DFT results

DFT-r2SCAN run on monoclinic lithium cadmium thorium telluride (Li₂CdThTe₄) (P2/m) finished: static k value = 42.7
vdW-DF3-opt2 run on In6Te3Se2S (P1) finished: computed band gap = 0.56 eV
DFT-PBEsol run on monoclinic scandium indium aluminum nitride (Sc₂InAlN₄) (Pm), +2% uniaxial deformation along [010], cell otherwise fixed finished: static k value = 13.6
PET-MAD-S 1.6 (machine-learned potential) run on cristobalite-type PNO (I2₁2₁2₁), (010) plane strained biaxially by +1% finished: cell volume per atom = 12.7 Å³ per atom
DFT-HSE06 run on In3Al3NP5 (P3m1) finished: CBM effective mass = 0.16 m₀
HISS+SOC run on MgZn3Se4 (R3m) finished: computed band gap = 2.86 eV
LC-ωPBE run on rhombohedral La1 Rb1 Se1 Te1 (R3m) finished: computed band gap = 6.92 eV
DFT-PBEsol run on hexagonal barium platinum selenide (BaPtSe) (P6₃/mmc) finished: heat of formation = -1.15 eV atom⁻¹
optB86b-vdW run on tetragonal manganese aluminum silicide (MnAlSi) (I4/mmm) finished: cell volume per atom = 13.6 Å³ per atom
DFT-r2SCAN run on infinite-layer SrCuO2 (P4/mmm), +1.6% biaxial strain in the (001) plane finished: computed band gap = 0.00 eV; vs observed: unstrained SrCuO2 (Cmcm): band gap 1.42 eV (single crystal, 300 K, polarized absorption)
DFT-PBEsol run on rhombohedral cesium gold iodide (Cs₂AuI) (R3̄m) finished: C33 = 12.75 GPa, C44 = 8.24 GPa, Poisson's ratio (Voigt–Reuss–Hill average) = 0.301, polycrystalline longitudinal elastic wave velocity vl = 1.806 km/s, polycrystalline transverse sound velocity = 0.963 km/s, θD from elastic constants = 86.65 K
DFT (LDA) run on orthorhombic molybdenum lead antimonide (Mo₂Pb₃Sb) (Fmm2) (remark: without LO-TO splitting) finished: maximum zone-center phonon frequency (no LO-TO splitting) = 195 cm-1